{"compound": "hexagonal BaNiH3", "space_group": "P63/mmc, hexagonal", "method": "r²SCAN", "bulk modulus K [GPa]": 56}
{"compound": "FeSi-type CoSi", "method": "r²SCAN", "bulk modulus K [GPa]": 247, "experiment": "bulk modulus 207 GPa"}